First-principles data

compound; symmetry; system; measured; functional; remark; result
Fe2Co3; I4/mmm; -; -; PBEsol; -; "density of states within about 0.2 eV of the Fermi level 0.737 states/eV per atom; spin polarisation near the Fermi level -59.51 %; largest spin moment on one atom 2.735 μB"
Pd3P2S8; P-3m1; arsenic dopant on a phosphorus site, substituted fraction x = 1/4; -; PBE+D3(BJ); -; "lattice constant a 6.800 Å; lattice constant c 7.307 Å; mean distance from the doped site to its 4 nearest neighbours 2.226 Å; change in volume per atom 0.996 %"
In2Ga4PSbAs4; Pm; -; -; PBE; -; "mean distance from As to its 4 nearest neighbours 2.570 Å; mean distance from Sb to its 4 nearest neighbours 2.674 Å"
dolomite-type MgCdC2O6; R-3; gallium dopant on a magnesium site, substituted fraction x = 1/4; -; r²SCAN; -; "lattice constant a 4.793 Å; lattice constant c 15.78 Å; mean distance from the doped site to its 6 nearest neighbours 1.995 Å; change in volume per atom 1.422 %"
PtPdS4; P2/m; 2D sheet, thickness 1 layer; -; PBE+D3(BJ); -; cleavage energy 0.61 J/m2
Pt2GeSi; Pmn21; (100) surface, 7.3 Å film; -; PET-MAD-S 1.6 (machine-learned potential); -; surface energy 1.42 J/m2
rhombohedral Al4C3; R-3m; (11-20) surface, 6.7 Å film; -; r²SCAN; doubtful: it includes the strain energy of another functional's geometry; surface energy 1.98 J/m2
CoNiB2(010) surface; Pmc21; thickness t = 3.9 Å; -; LDA; doubtful: it includes the strain energy of another functional's geometry; surface energy 3.05 J/m2
MgZnO2; R3m; neutral zinc-on-magnesium antisite, +3% biaxial strain in the (0001) plane (cubic {111}), 28-atom supercell; MgZnO2 (alloy, P63mc): band gap 4.5 eV (film); PBE0@PBE; -; "calculated widest gap near the Fermi level 3.824 eV; calculated gap between filled and empty levels 3.824 eV"
TaNbN2; Imm2; (100) surface, 5.8 Å film; -; LDA; -; work function 4.44 eV
In2AlSb3(11-20) surface; P3m1; thickness t = 4.5 Å; -; PET-MAD-S 1.6 (machine-learned potential); -; surface energy 0.43 J/m2
InGa2AlO6; R3; -; -; LDA; -; "calculated widest gap near the Fermi level 2.914 eV; calculated gap between filled and empty levels 2.914 eV"
rock-salt SnSe; Fm-3m; (001) surface, 6.0 Å film; bulk SnSe (orthorhombic layered, Pnma): smallest direct gap 1.06 eV (single crystal, 300 K, spectroscopic ellipsometry); r²SCAN; -; calculated smallest direct gap 0.984 eV
InGaN2; P3m1; neutral In vacancy (site 1 of 2), under +2.4% of biaxial strain in the (0001) plane (on the ordered crystal's own axes), 32-atom cell, from the pure elements; -; PBEsol; -; defect formation energy 6.16 eV
CsAgF3; I4/mcm; (100) surface, 6.3 Å film; -; WC; -; density of states within about 0.2 eV of the Fermi level 0.199 states/eV per atom
PdAuSn8(010) surface; C222; thickness t = 17.4 Å; -; PBE; doubtful: it includes the strain energy of another functional's geometry; surface energy 0.41 J/m2
GeSi2N4; Pm; neutral nitrogen vacancy defect (site 4 of 8), calculated in a cell of 28 atoms; -; PBEsol; -; "mean outward shift of the defect site's first shell of neighbours -0.070 Å; largest shift of a host atom 0.154 Å"
LaSi2NbO8; I-4m2; -; -; HSE06@PBE; -; calculated band gap 4.34 eV
W2Mo2S3Se5; P3m1; neutral sulfur vacancy defect (site 3 of 3), 36-atom cell, chemical potentials of the pure elements; -; PBE+D3(BJ); -; defect formation energy 3.49 eV
Ti3ZrS8; P2/m; -; -; LDA; -; density of states within about 0.4 eV of the Fermi level 0.205 states/eV per atom
NaAlSTe; Pmm2; -; -; PBEsol; -; calculated gap between filled and empty levels 0.128 eV
Hf2Ti2NbN5; R3m; -; -; LDA; -; density of states within about 0.4 eV of the Fermi level 0.370 states/eV per atom
Pb2ZrTiO6(010) surface; Amm2; thickness t = 8.0 Å; -; LDA; -; electron affinity 2.83 eV
CuPt-type Ga2AsSb(11-20) surface; -; thickness t = 4.2 Å; -; PBEsol; -; ionization energy 5.03 eV